calcium yttrium scandium oxide (Ca₂Y₃ScO₈) in Cm, monoclinic; MACE-MPA-0 (machine-learned potential); volume per atom 14 Å^3/atom
PtPd₂Au intermetallic in P4/mmm, tetragonal, biaxial ε_∥ = +3%, (001) plane; EAM (force field); volume per atom 15 Å^3/atom
magnesium titanium nitride (MgTiN₂) in Pnma, orthorhombic; DFT (r2SCAN); volume per atom 11 Å^3/atom
FeB2 in P6/mmm; PET-OMat-S (machine-learned potential); volume per atom 7 Å^3/atom [expt.: volume 8.12 Å³/atom (diffraction)]
ScBr₂I in C2/m, monoclinic, biaxial ε_∥ = +1.2%, (001) plane; PET-MAD-S 1.6+D3(BJ) (machine-learned potential); volume per atom 34 Å^3/atom
Ag₂HgGeSe₂Te₂ in P1, triclinic, P1 configuration, 67% heteroatomic pairs; DFT (PBEsol); volume per atom 28 Å^3/atom
1T-HfTe₂ in P-3m1, trigonal; DFT (LDA); volume per atom 27 Å^3/atom
Ca4SbS2Cl in I4/mmm; hybrid DFT (HSE06); volume per atom 26 Å^3/atom
Cs₂HfF₄Br₂ in C2/m, monoclinic; DFT (r2SCAN); volume per atom 28 Å^3/atom
hafnium zirconium vanadium nitride (Hf₂ZrVN₄) in Pmmm, orthorhombic; HISS; volume per atom 11 Å^3/atom
LuPt2Al2 in P4/nmm, +1% uniaxial strain along [110]; PET-OMat-S (machine-learned potential); volume per atom 18 Å^3/atom
NaLi₂AcBi₂ intermetallic in P-3m1, trigonal; PET-OMat-S (machine-learned potential); volume per atom 28 Å^3/atom
La₂SiO₅ in C2/c, monoclinic; DFT (r2SCAN); volume per atom 16 Å^3/atom
C18H16O4S2 in P21/c, at 4 GPa; PET-OMAD-S+D3(BJ) (machine-learned potential); volume per atom 8 Å^3/atom [expt.: C18H16O4S2 (P21/c) at ambient pressure: volume 10.39 Å³/atom (293 K, diffraction)]
barium cobalt lithium nitride (Ba₂CoLiN) in P4/mmm, tetragonal; BEEF-vdW; volume per atom 25 Å^3/atom
Pb₃Zn₂CdS₃Se₃ in Cm, monoclinic; DFT (r2SCAN); volume per atom 28 Å^3/atom
TiNi₂Pt intermetallic in P4/mmm, tetragonal; SevenNet-0 (machine-learned potential); volume per atom 13 Å^3/atom
C₂₀H₁₆Br₄FeS₈Se₈ in P-1, triclinic, uniaxial strain ε = +0.5% along [010]; rVV10; volume per atom 16 Å^3/atom
Gd₂B₃C₂ in Cmmm, orthorhombic, uniaxial strain ε = +0.75% along [001]; CHGNet 0.3.0 (machine-learned potential); volume per atom 12 Å^3/atom
W₈Pt intermetallic in I4/mmm, tetragonal, under 8 GPa pressure; DFT (r2SCAN); volume per atom 16 Å^3/atom
anorpiment (As2S3) in P-1, at 2 GPa; r2SCAN+D3(BJ); volume per atom 22 Å^3/atom [expt.: As2S3 (P-1) at ambient pressure: volume 24.42 Å³/atom (diffraction)]
C₂H₉N₄O₄Bi in Cc, monoclinic; rVV10; volume per atom 10 Å^3/atom
TiSnTaTe6 in P3m1; r2SCAN+D3(BJ); volume per atom 29 Å^3/atom
Nb₄Mn intermetallic in I4/m, tetragonal; PET-OMat-S (machine-learned potential); volume per atom 17 Å^3/atom